Task: estimate the PBEsol result for Mg$_{3}$Hf$_{2}$O$_{7}$ (magnesium hafnium oxide) (Cmc2$_{1}$) (under biaxial strain of +3% in the (001) plane).
Answer: volume per atom 11.6 Å3/atom

Task: estimate the SCAN result for Mo$_{3}$Fe$_{3}$AlGe (molybdenum iron aluminum germanide) (Pm) (under biaxial strain of +2.4% in the (010) plane).
Answer: computed energy band gap 0.00 eV

Task: estimate the HSE06@PBE result for In$_{5}$AlP$_{3}$As$_{3}$ (P3m1).
Answer: computed minimum direct energy gap 1.043 eV

Q: What does PET-OMat-S (machine-learned potential) give for ordered In$_{0.2}$Ga$_{0.4}$Al$_{0.4}$Sb (R3m) (remark: without LO-TO splitting)?
A: The highest phonon wavenumber at q = 0 (without LO–TO splitting) is 311 cm^-1.

Q: What does PBEsol give for the Fe-Pt-Ni compound Fe$_{9}$PtNi$_{2}$ (P4/mmm)?
A: The lattice constant a is 3.908 Å, the length of lattice vector c is 9.083 Å, the ρ$_{calc}$ is 9.759 g/cm3, the mean nearest-neighbour distance is 2.445 Å, the shortest bond length from Fe to its first coordination sphere is 2.409 Å and the largest Fe–ligand distance in the first coordination shell is 3.083 Å.

Task: estimate the LDA result for C49 ZrSi$_{2}$ (under biaxial strain of -1% in the (001) plane).
Answer: computed energy band gap 0.00 eV
Experimentally, unstrained ZrSi2 (Cmcm) has a band gap of 0 eV (metallic, no gap).

Q: What does PBE give for the Co-Cu-Al compound Co$_{2}$CuAl$_{3}$ (C2/m) (under biaxial strain of -3.6% in the (001) plane)?
A: The volume per atom is 12.2 Å3/atom.

Q: What does PBEsol give for B1 TaC?
A: The ΔE$_{f}$ is -0.67 eV per atom.
In experiments on it, the formation enthalpy is -140 kJ/mol (fcc metal sublattice, 298 K).

Q: What does rigid-ion Morse (force field) give for TiSi$_{2}$O$_{6}$ (C2)?
A: The volume per atom is 14.4 Å3/atom.

Task: estimate the vdW-DF-cx result for alpha-Sn.
Answer: Poisson's ratio ν$_{H}$ in the Hill approximation 0.283, empirically estimated Vickers hardness 3.152 GPa, speed of sound (longitudinal, polycrystalline) 3.512 km/s, transverse sound velocity v$_{t}$ of the polycrystalline aggregate 1.933 km/s and θ$_{D}$ from the mean sound velocity 195.6 K
As measured, it has a Debye temperature of 210 K (gray, calorimetric, low-temperature limit). As measured, Sn (I41/amd) has a Vickers hardness of 0.05 GPa, a longitudinal speed of sound of 3380 m/s, or 3.38 km/s (293 K) and a transverse speed of sound of 1.67 km/s (polycrystal, 295 K). As measured, Sn (tetragonal, I41/amd) has a Poisson's ratio of 0.33 (298 K).

Task: estimate the PBE+D3(BJ) result for SiSe2 (Ibam) (-2.4% uniaxial strain along [001]).
Answer: lattice constant a 5.697 Å, b lattice parameter 9.736 Å, length of lattice vector c 5.700 Å, ρ$_{calc}$ 3.908 g/cm3, mean nearest-neighbour distance 2.292 Å and shortest bond length from Se to its first coordination sphere 2.292 Å
In experiments on SiSe2 (Ibam), a = 5.998, b = 9.669, c = 5.851 Å (diffraction, on the paper's own axes). In experiments on unstrained SiSe2 (Ibam), the density is 3.65 g/cm³.

Q: What does r2SCAN give for CdZn$_{2}$SeTe$_{2}$ (Cm) (cell parameters taken from CdZn$_{2}$STe$_{2}$)?
A: The mean nearest-neighbour distance is 2.523 Å and the avg. NN distance at the Se site (4 neighbors) is 2.498 Å.